First-principles data

When Sc3AlO6 in R-3 is calculated with PBE0, the volume is 10.9 Å³ per atom.
When La2SnI2 in R-3m is calculated with vdW-DF3-opt2, the volume is 39.2 Å³ per atom.
When Th3Si in Pm-3m is calculated with PBE, the volume is 27.4 Å³ per atom.
We ran r2SCAN on SrAlSi in P-6m2 and found that its volume is 24.9 Å³ per atom.
When CaNi3 in R-3m is calculated with r2SCAN, the volume is 14.2 Å³ per atom.
Measurements on CdF2 (Fm-3m) find a volume of 13.03 Å³/atom (diffraction). When cadmium fluoride (CdF2) in P-3m1 is calculated with r²SCAN+rVV10, the volume is 13.9 Å³ per atom.
When IrPbSn in F-43m is calculated with r2SCAN, the volume is 22.9 Å³ per atom.
Measurements on MoAl5 (R-3c) find a volume of 15.47 Å³/atom (diffraction). We ran r2SCAN on MoAl5 in R-3c and found that its volume is 15.2 Å³ per atom.
We ran r²SCAN+rVV10 on BaSrPtAl in P3m1 and found that its volume is 36.4 Å³ per atom.
We ran r2SCAN on HoScCF2 in P3m1 and found that its volume is 13.2 Å³ per atom.
Experiment gives TiS2 (P-3m1) a volume of 19.14 Å³/atom (diffraction). When 1T-titanium disulfide in P-3m1 is calculated with vdW-DF-cx, the volume is 18.3 Å³ per atom.
When tetragonal BaNi2As2 is calculated with r²SCAN+rVV10, the volume is 19.8 Å³ per atom.
We ran r²SCAN+rVV10 on CsCdScTe3 in Cmcm and found that its volume is 35.0 Å³ per atom.
When ZnSeO3 (Pbca) is measured, the volume is 13.40 Å³/atom (diffraction). We ran r2SCAN on zinc selenite (ZnSeO3) in Pnma and found that its volume is 11.5 Å³ per atom.
We ran r2SCAN on AcTlSi in Imma and found that its volume is 28.2 Å³ per atom.
When Lu2HgS4 in Fd-3m is calculated with r²SCAN+rVV10, the volume is 24.0 Å³ per atom.